First-principles data

IrPtGeSi (Pmn21), (100) surface, 3.6 Å film
functional: PW91
density of electronic states g(E) within roughly 0.2 eV on either side of the Fermi level: 0.479 states/eV per atom

MnP-type PtGe, (001) surface plane, 12.1-Å-thick slab
functional: DFT-LDA
density of electronic states g(E) within roughly 0.2 eV on either side of the Fermi level: 0.351 states/eV per atom

Fe3Ge (Pm-3m)
functional: GGA-PBEsol
density of electronic states g(E) within roughly 0.2 eV on either side of the Fermi level: 0.750 states/eV per atom
Fermi velocity averaged over the Fermi surface: 2.438 10⁵ m/s
near-E_F spin polarization: -62.51 %
highest spin magnetic moment among all atomic sites: 2.100 Bohr magnetons
expt.: ordered moment 2.2 μB (for Fe, magnetization and Mossbauer spectroscopy)

GaAlAsBi (R3m)
functional: PBE+D4
density of electronic states g(E) within roughly 0.2 eV on either side of the Fermi level: 0.076 states/eV per atom

TiNiGa (P-62m)
functional: PW91
density of electronic states g(E) within roughly 0.2 eV on either side of the Fermi level: 0.602 states/eV per atom

PtPdGeSi (Pmn21)
functional: PW91
density of electronic states g(E) within roughly 0.2 eV on either side of the Fermi level: 0.257 states/eV per atom

Co3Al4 (C2/m), (001) surface plane, 4.5-Å-thick slab
functional: GGA-PBEsol
density of electronic states g(E) within roughly 0.2 eV on either side of the Fermi level: 1.060 states/eV per atom

PtCu4 (Immm)
functional: r²SCAN
density of electronic states g(E) within roughly 0.2 eV on either side of the Fermi level: 0.344 states/eV per atom